molybdenum(IV) telluride, freestanding sheet, strained -0.5% along both in-plane axes
functional: CHGNet 0.3.0 (machine-learned potential)
remark: without LO-TO splitting
highest phonon wavenumber at q = 0 (without LO–TO splitting): 255 cm⁻¹

rock-salt TiN (Fm-3m), -3.6% uniaxial strain along [111]
functional: PBE
remark: without LO-TO splitting
highest phonon wavenumber at q = 0 (without LO–TO splitting): 532 cm⁻¹

ScIn2GaN4 (Cm)
functional: PBE
remark: without LO-TO splitting
highest phonon wavenumber at q = 0 (without LO–TO splitting): 614 cm⁻¹

MnCoSe (F-43m)
functional: PBEsol
remark: without LO-TO splitting
highest phonon wavenumber at q = 0 (without LO–TO splitting): 259 cm⁻¹

zinc-blende GaP (F-43m), +1% biaxial strain in the (110) plane
functional: PET-OMAD-S (machine-learned potential)
remark: without LO-TO splitting
highest phonon wavenumber at q = 0 (without LO–TO splitting): 343 cm⁻¹
measured: unstrained GaP (F-43m): highest zone-centre phonon 364.2 cm⁻¹ (far-infrared ellipsometry)

germanium(II) selenide, freestanding sheet, strained -2% along both in-plane axes
functional: PBE
remark: without LO-TO splitting
highest phonon wavenumber at q = 0 (without LO–TO splitting): 223 cm⁻¹

SrCaSn2O6 (Fm-3m)
functional: rigid-ion Morse (force field)
remark: without LO-TO splitting
highest phonon wavenumber at q = 0 (without LO–TO splitting): 911 cm⁻¹

zirconium(III) nitride (P6_3/mmc), -1.5% (11-20) biaxial strain, out-of-plane dimension fixed
functional: r2SCAN
remark: without LO-TO splitting
highest phonon wavenumber at q = 0 (without LO–TO splitting): 660 cm⁻¹